Calculations on Li2Co2(SO4)3 (Pbcn) with r2SCAN+U yield a ΔHf of -1.75 eV atom⁻¹.

Experimentally, CdTe (F-43m) has a formation enthalpy of -100.4 kJ/mol (experimental value from handbooks). With HSE06+D3, we obtain for orthorhombic CdTe (cadmium(II) telluride) (Pbca) a ΔHf of -0.43 eV atom⁻¹.